{"compound": "CsGaBr4 (100)", "space_group": "No. 62", "system": "12.2 Å thick film", "method": "DFT-r2SCAN", "E_vac − E_VBM [eV]": 7.00}
{"compound": "IrSi (100)", "space_group": "No. 14", "system": "4.2 Å thick film", "method": "DFT-PBEsol", "surface energy [J m-2]": 1.75}
{"compound": "BaAlGaSe4", "space_group": "No. 40", "method": "AM05", "remark": "doubtful: it includes the strain energy of another functional's geometry", "formation energy referenced to the Cccm phases of BaGa2Se4 and BaAl2Se4 [meV per atom]": 0.687}
{"compound": "KAgC2", "space_group": "No. 123", "system": "neutral silver-on-potassium antisite defect (Ag_{K}), 32 atoms/cell", "method": "DFT-r2SCAN", "average outward breathing displacement of the defect's nearest neighbours [Å]": -0.276, "largest displacement magnitude among host-lattice atoms [Å]": 0.667}
{"compound": "ScInZnSe3", "space_group": "No. 63", "system": "neutral indium-on-zinc antisite defect (In_{Zn}), 36 atoms/cell", "method": "DFT-r2SCAN", "calculated largest spacing between adjacent energy levels near the Fermi level [eV]": 1.356, "calculated HOMO-LUMO gap [eV]": 0.000}
{"compound": "Ni5SnSe2", "space_group": "No. 69", "method": "r2SCAN+rVV10", "mean density of states in a window of roughly ±0.4 eV centred on E_F [states/eV per atom]": 0.581}
{"compound": "MgSn2O3", "space_group": "Pmmn", "system": "sheet, 2 layers", "method": "rVV10", "E_vac − E_VBM [eV]": 4.51}
{"compound": "Ba5Nb4O15", "space_group": "P-3m1", "method": "DD-RSH-CAM", "calculated largest spacing between adjacent energy levels near the Fermi level [eV]": 5.212, "calculated HOMO-LUMO gap [eV]": 5.212, "experiment": "band gap = 3.91 eV (powder, diffuse reflectance onset)"}
{"compound": "ZrPtIn5", "space_group": "No. 123", "system": "palladium-for-platinum substitution (Pd_{Pt}), 1 out of 4", "method": "DFT (LDA)", "remark": "doubtful: it includes the strain energy of another functional's geometry", "ΔE_sub [eV]": 0.05}
{"compound": "RbScO2", "system": "(110) film, slab thickness of about 10 Å, indexed in the ordered cell, Rb atoms nearest the surface replaced with Cs", "method": "DFT-r2SCAN", "E_vac − E_VBM [eV]": 4.17}
{"compound": "YAuO", "space_group": "P4/nmm", "system": "(100) surface, 3.8 Å film", "method": "DFT-PBEsol", "calculated bandgap energy [eV]": 2.04}
{"compound": "TaNi6Ga", "space_group": "P-6m2", "system": "neutral O interstitial, 24-atom cell", "method": "SOGGA", "mean density of states in a window of roughly ±0.4 eV centred on E_F [states/eV per atom]": 0.588}